Simulation summary

Formula; Symmetry; System; Functional; Remark; Result; experimental value
Al2MoRu3 (110); P4/mmm, #123; 8.4 Å film; DFT-PBEsol; doubtful: this method may have relaxed the cell to another structure than the given one; surface energy 2.72 J m-2; -
Zn4Sn2SiGeN8; Pm; -; PBE0; -; "photon energy at which the absorption coefficient reaches 10 μm⁻¹ 4.100 eV; reflectance R at λ = 589 nm 15.09 %; index of refraction at 589 nm 2.270; Im(ñ) at 589 nm 0.000; index of refraction at 193 nm 2.608; Im(ñ) at 193 nm 0.590"; -
In6Sc5Ti (001); Immm, #71; 13.3 Å film; vdW-DF; doubtful: it includes the strain energy of another functional's geometry; surface energy 0.86 J m-2; -
Rh3Pd; P4/mmm; (110) surface, 7.6 Å film; GAM; -; E_vac − E_F 4.88 eV; -
CGeSi3; R-3m, #166; Ge_Si[0] center (site 1 of 3), 40-atom cell, from the pure elements; DFT-PBEsol; -; formation energy 0.16 eV; -
Al4Ru5Ta; P4/mmm, #123; Ru_Ta[0] center, 40-atom cell; DFT-r2SCAN; -; density of states within about 0.4 eV of the Fermi energy 0.626 states/eV per atom; -
Mg2Cd2TeS3; Cm; -; DFT-HSE06; -; average electron effective mass 0.21 m_0; -
chalcopyrite CuGaSe2; -; Pt_Cu center, 10% Pt; DFT-r2SCAN; -; "net spin magnetic moment per cell 1 μ_B; largest single-site spin moment (m_max) 0.406 μ_B"; -
AlScZr2; P4/mmm, #123; -; DFT-PBEsol; -; "cell parameter a 4.325 angstrom; c lattice constant 4.333 angstrom"; -
Ge3La4; I-43d, #220; Ge_i[0] center, 28-atom cell, La-rich; DFT-r2SCAN; -; formation energy 3.19 eV; -
Au5AgZn4; P4/mmm; (110) surface, 6.4 Å film; DFT-HSE06; -; E_vac − E_F 4.68 eV; -
BaPd2Ga; R-3m; -; optPBE-vdW; -; "density of states within about 0.2 eV of the Fermi energy 0.475 states/eV per atom; Fermi velocity averaged over the Fermi surface 5.166 10⁵ m/s"; -
S8Ta2VW; P3m1, #156; -; DFT (LDA); -; "density of states within about 0.4 eV of the Fermi energy 0.491 states/eV per atom; spin polarisation of the electronic states near the Fermi level -5.06 %; largest single-site spin moment (m_max) 0.753 μ_B"; -
Ag3CuAl2; P3m1; Ga substituting for Al (site 2 of 2), 1 in 8; DFT (LDA); doubtful: it includes the strain energy of another functional's geometry; substitutional energy 0.11 eV; -
AuTa8; I4/mmm, #139; -; EAM (force field); without LO-TO splitting; maximum zone-center phonon frequency (no LO-TO splitting) 155 cm^-1; -
AlAs2Ga5P4 (010); Cm, #8; 11.7 Å film; DFT-HSE06; -; VBM depth below vacuum 5.72 eV; -
Co6IrPt; Pmmm, #47; Au_Co center (site 3 of 3), 1 in 24; DFT-PBEsol; -; "cell parameter a 2.597 angstrom; unit cell dimension b 5.207 angstrom; c lattice constant 6.987 angstrom; average nearest-neighbor distance at the 12-coordinate dopant site 2.575 angstrom; volume change per atom 1.768 %"; -
Ni2PdSi2; P4/mbm, #127; Pd_Ni[0] center, 30-atom cell; DFT-PBEsol; -; density of states within about 0.4 eV of the Fermi energy 0.177 states/eV per atom; -
F6RuTl; R-3, #148; Co_Ru center, 1 in 4; RS-DDH; -; "calculated gap between the highest occupied and lowest unoccupied levels 2.041 eV; net spin magnetic moment per cell 11 μ_B; largest single-site spin moment (m_max) 1.927 μ_B"; -
GaInO4Zn; R3m, #160; Au_Zn center, 1 in 4; DFT-PBEsol; -; calculated gap between the highest occupied and lowest unoccupied levels 0.000 eV; -
Cd2Te7Zn5; R3m, #160; v_Cd[0] center (site 1 of 2), 42-atom cell, from the pure elements; DFT-r2SCAN; -; formation energy 2.42 eV; -
B19 PtV (001); Pmma, #51; 14.2 Å film; BEEF-vdW; -; E_vac − E_F 5.19 eV; -
BaCaGe; Pnma, #62; -; DFT (LDA); doubtful: it includes the strain energy of another functional's geometry; formation energy per atom -0.70 eV/atom; -
IrNiY2 (110); Amm2, #38; 8.4 Å film; DFT-r2SCAN; -; density of states within about 0.2 eV of the Fermi energy 0.500 states/eV per atom; -
As4MgSr4Zn; Cm, #8; -; DFT-r2SCAN; -; formation energy per atom -1.21 eV/atom; -
BaO8TiV2 (10-10); P-3m1, #164; 4.8 Å film; r2SCAN+D3(BJ); -; conduction band minimum below the vacuum level 3.86 eV; -
Ir2NiO6; P42/mnm; (001) surface, 4.6 Å film; DFT-r2SCAN; doubtful; "density of states within about 0.2 eV of the Fermi energy 0.569 states/eV per atom; spin polarisation of the electronic states near the Fermi level 99.98 %; largest single-site spin moment (m_max) 1.242 μ_B"; -
RuTi3 (110); P4/mmm, #123; 4.3 Å film; HSE03; -; density of states within about 0.2 eV of the Fermi energy 0.921 states/eV per atom; -
Co5Cu10Ni; Amm2, #38; -; DFT-PBEsol; -; calculated band-gap energy 0.00 eV; -
PRuS; P2_1/c, #14; -; DFT-r2SCAN; -; calculated minimum direct band gap 1.219 eV; -
scheelite-type O4VY; I4_1/a, #88; Cd_Y center, 1 in 4; DD-RSH-CAM; -; "calculated maximum bandgap in the neighbourhood of the Fermi energy 3.658 eV; calculated gap between the highest occupied and lowest unoccupied levels 1.178 eV; net spin magnetic moment per cell 1 μ_B; largest single-site spin moment (m_max) 0.413 μ_B"; undoped O4VY (zircon, I41/amd): band gap 3.8 eV (single crystal, optical absorption and reflectance)
Li3SbNi2O6; C2/m; (010) surface, 4.5 Å film; DFT-PBEsol; -; magnetization M 0.33 μ_B/atom; -